DFT results

| formula | space group | system | experimental value | theory | result |
|---|---|---|---|---|---|
| Al₂GaSb₃ | P3m1 | - | - | PBEsol | lowest optical-branch frequency at the BZ center (negative for an imaginary mode) 42.36 cm^-1 |
| Pb₂Ir₂Eu | P4/nmm | - | - | PBE+U | largest local spin magnetic moment μ_spin 6.740 μ_B |
| GaAuScY | P4̄3m | - | - | HSE06 | computed band gap Eg 0.00 eV |
| Ni₃PtSi₄ | Pm | - | - | PBE | cell length a 5.279 angstrom; cell length b 3.433 angstrom; lattice parameter c 5.754 angstrom; theoretical density 7.700 g cm⁻³; average nearest-neighbour interatomic distance 2.322 angstrom; ∠(a, c) of the conventional cell 90.22 degrees |
| wurtzite GaP | P63mc | - | GaP (P63mc): band gap = 2.19 eV (nanostructure, film, 10 K, photoluminescence excitation) | HSEsol | computed band gap Eg 2.01 eV |
| ordered Sn₀.₅Ge₂.₅N₄ | R3̄m | (112̄0) plane strained biaxially by -0.8% | - | r²SCAN | atomic volume 10.4 Å³ per atom |
| NbAlPbLaO₆ | F4̄3m | (111) plane strained biaxially by -1% | - | PET-OMat-S (machine-learned potential) | atomic volume 12.4 Å³ per atom |
| WZrS₂ | Pmm2 | -3% axial strain along [010] at fixed cross-section | - | RPBE | N(E) within ~0.2 eV of EF 0.497 states/eV per atom; ⟨vF⟩ 4.843 10⁵ m/s |
| CdHgZn2Se4 | P3m1 | +2% biaxial strain in the (11-20) plane, other dimensions held | - | RPBE | elastic strain energy 6.627 meV atom⁻¹; average in-plane stress (tensile positive) 1.819 GPa |
| CdAgPO4 | Cmcm | -1.5% biaxial strain in the (001) plane | - | PBEsol | direction-averaged hole mass mh (harmonic mean) 1.447 m_e; elastic strain energy 3.039 meV atom⁻¹; average in-plane stress (tensile positive) -2.393 GPa |
| PtB | P6₃/mmc | - | volume = 9.91 Å³/atom (diffraction) | WC | atomic volume 10.9 Å³ per atom |
| Lu₂MgO₄ | I4/mmm | - | - | AM05 | average electron effective mass 0.49 m_e |
| Ca2Sn | P63/mmc | - | - | PBEsol | N(E) within ~0.2 eV of EF 0.123 states/eV per atom |
| Pd₂NdSi₂ | I4/mmm | (001) plane strained biaxially by +0.8% | - | PBEsol | atomic volume 17.3 Å³ per atom |
| CuLi₂Br₃ | P3̄m1 | - | - | PBEsol | total (electronic + ionic) dielectric constant 21.8 |
| HfS3 | P21/m | +4.5% biaxial strain in the (001) plane, other dimensions held | unstrained HfS3 (ZrSe3 type, P21/m): optical gap = 1.95 eV (diffuse reflectance spectroscopy) | r2SCAN+rVV10 | computed band gap Eg 1.61 eV |
| YGaN₂ | P3m1 | - | - | PBE | bulk modulus B0 118 GPa |
| TiTe₂ | Fd3̄m | - | TiTe2 (P-3m1): volume = 26.76 Å³/atom (diffraction) | MACE-MPA-0 (machine-learned potential) | atomic volume 28.2 Å³ per atom |
| In₂O₃ | C2/m | (100) plane strained biaxially by +2% | unstrained In2O3 (Ia-3): optical gap = 3.7 eV | r²SCAN | computed smallest direct gap 1.520 eV |
| rock-salt CdTe | Fm3̄m | - | - | PBE+D3(BJ) | N(E) within ~0.2 eV of EF 0.448 states/eV per atom; ⟨vF⟩ 5.535 10⁵ m/s |
| SnZnO2 | P21/m | - | - | LDA | computed band gap Eg 0.87 eV |
| Fe2CoPt | P2/m | - | - | r²SCAN | magnetization M 2.03 μB per atom |
| InCuSSe | I2₁2₁2₁ | (001) plane strained biaxially by -3% | unstrained InCuSSe (I-42d): band gap = 1.25 eV (powder, diffuse reflectance) | PBE+D3 | computed band gap Eg 0.00 eV |
| ordered Sn₀.₅Si₀.₅O₂ | P6̄m2 | - | - | PET-OMat-S (machine-learned potential) | atomic volume 22.8 Å³ per atom |